Formula  Space group  System  Method  Result  measured
MgZn4S3Te2  #119  at the lattice parameters of MgCd4S3Te2  r2SCANh  calculated minimum direct band gap 1.786 eV  -
PbTi2SnO6  #38  +2.4% (001) biaxial strain  DD-PBE0  calculated minimum direct band gap 2.352 eV  -
ZnO  #156  -  PBE0  calculated minimum direct band gap 3.094 eV  ZnO (P63mc): band gap 3.25 eV
ScGaAlN3  P-3m1  -  r²SCAN  calculated minimum direct band gap 1.667 eV  -
rhombohedral BiFeO3  -  -3% (0001) biaxial strain  PBEsol0  calculated minimum direct band gap 4.381 eV; largest single-site spin moment (m_max) 4.014 Bohr magnetons; strain energy per atom 24.71 meV per atom; ⟨σ_∥⟩ (tension positive) -11.25 GPa  unstrained BiFeO3 (rhombohedrally distorted perovskite, R3c): ordered moment 4.11 μB (single crystal, for Fe)
Te2Se  #186  [1-100] axis strained uniaxially by +3%  HSE06+D3  calculated minimum direct band gap 0.814 eV; strain energy per atom 4.643 meV per atom; uniaxial tensile stress (negative in compression) 1.608 GPa  -
AgNbO3  #99  -  HSE06  calculated minimum direct band gap 3.198 eV  AgNbO3 (Pbcm): band gap 2.8 eV (polycrystal, UV-vis absorption)
CsRbIn2I6  #8  -  HSE06  calculated minimum direct band gap 3.113 eV  -
RbO2Cl  #63  -  PBEsol  calculated minimum direct band gap 2.887 eV  -
NH4At  #44  -1% (001) biaxial strain  PBEsol  calculated minimum direct band gap 2.977 eV  -
ordered Hf0.5Zr0.5O2  #119  +1.5% (001) biaxial strain  LDA  calculated minimum direct band gap 4.056 eV  -
MgScGaS4  #74  at the lattice parameters of MgScInS4  LDA  calculated minimum direct band gap 0.238 eV  -
Ba2HFCl2  P-4m2  -  HSE06  calculated minimum direct band gap 5.109 eV  -
Tl2CdZnF6  #225  at the lattice parameters of Cs2CdZnF6  GW (G0W0@PBE)  calculated minimum direct band gap 6.341 eV  -
Sr2TaNO3  #63  -2.4% (010) biaxial strain  HSE06  calculated minimum direct band gap 1.845 eV  -
Ba3Sr4O7  #71  -3.6% strain along [001], no Poisson relaxation  PBEsol0+SOC  calculated minimum direct band gap 4.314 eV  -
SrGaAlS4  #125  -  HSE06  calculated minimum direct band gap 4.082 eV; hole effective mass (harmonic mean over directions) 0.862 m0; modulus of rigidity (Hill average) 22.78 GPa; E_Hill 56.55 GPa; C11 57.81 GPa; C12 20.67 GPa  -
CaAl2B2O7  #155  at p = 2 GPa  HSE06  calculated minimum direct band gap 6.593 eV  -
AlBN2  #115  at p = 2 GPa  SCAN  calculated minimum direct band gap 3.661 eV  -
MoN2  #194  at p = 10 GPa  LDA  calculated minimum direct band gap 1.327 eV  -
RaAlInTe4  #23  [100] axis strained uniaxially by -2.4%  HSEsol  calculated minimum direct band gap 2.188 eV  -
ordered Si0.3Ge0.7  #160  +2% biaxial strain in (0001), no Poisson relaxation  HSE06  calculated minimum direct band gap 0.769 eV; strain energy per atom 10.96 meV per atom; ⟨σ_∥⟩ (tension positive) 3.805 GPa  -
Bi2SiO5  #36  -  HSE06  calculated minimum direct band gap 4.021 eV  -
NaInSe2  #5  -  PBEsol  calculated minimum direct band gap 0.875 eV  -
MgSn3O4  #25  -  CAM-B3LYP  calculated minimum direct band gap 5.162 eV  -
KRhS2  #164  -  WC  calculated minimum direct band gap 1.196 eV  -
YMoN3  Ama2  +1.5% biaxial strain in the (010) plane  GLLB-SC  calculated minimum direct band gap 2.309 eV  -
half-Heusler ScPtSb  -  -2% (110) biaxial strain  TPSSh  calculated minimum direct band gap 1.338 eV  -
Mg2Hg4Se5S  #8  +1.5% biaxial strain in (100), no Poisson relaxation  r²SCAN  calculated minimum direct band gap 0.605 eV  -
karrooite (MgTi2O5)  Cmcm  -  N12  calculated minimum direct band gap 2.808 eV  band gap 3.6 eV (298 K)
BaCaPt2O6  #38  -  HSE06  calculated minimum direct band gap 2.651 eV  -
ordered Cs0.5Li0.5Cl  #129  -  LDA (VWN)  calculated minimum direct band gap 4.930 eV  -